According to r2SCAN+rVV10, a neutral Al vacancy (site 1 of 2) in In3GaAl2P6 (Cm) (36-atom cell) has a calculated widest gap near the Fermi level of 0.442 eV and a calculated gap between filled and empty levels of 0.075 eV. According to HSE06, a neutral P vacancy (next to 3 Ga and 1 In) in InGa2P2Sb (Cm) (36-atom cell) has a calculated widest gap near the Fermi level of 0.228 eV and a calculated gap between filled and empty levels of 0.000 eV. At the HSE06 level, Cd6S4SeTe (R3) shows a calculated widest gap near the Fermi level of 1.686 eV and a calculated gap between filled and empty levels of 1.686 eV. In experiments on undoped TiS3 (P21/m), the band gap is 0.9 eV (77 K, photocurrent spectroscopy). At the HSE06+D3(BJ) level, Ir substituting for Ti in TiS3 (P21/m) (1 in 8) shows a calculated widest gap near the Fermi level of 0.702 eV, a calculated gap between filled and empty levels of 0.320 eV, a net spin moment of the cell of 1 μB and a largest spin moment on one atom of 0.303 μB. At the HSE06 level, PdZnF6 (R-3) shows a calculated widest gap near the Fermi level of 3.812 eV and a calculated gap between filled and empty levels of 3.812 eV. At the HSE06 level, a neutral aluminum monovacancy (VAl) (next to 2 As and 2 P) in Ga3AlP3As (Pmm2) (calculated in a cell of 32 atoms) shows a calculated widest gap near the Fermi level of 1.315 eV and a calculated gap between filled and empty levels of 0.000 eV. At the HSE06 level, a hafnium-for-niobium substitution (HfNb) in ZrNb3O6 (R-3) (1-in-12 replacement) shows a calculated widest gap near the Fermi level of 1.059 eV, a calculated gap between filled and empty levels of 1.059 eV, a net spin moment of the cell of 1 μB and a largest spin moment on one atom of 0.134 μB. According to r²SCAN, a bismuth-for-cadmium substitution (BiCd) (site 1 of 2) in CdZnS2 (Cm) (1-in-8 replacement) has a calculated widest gap near the Fermi level of 1.304 eV and a calculated gap between filled and empty levels of 0.390 eV.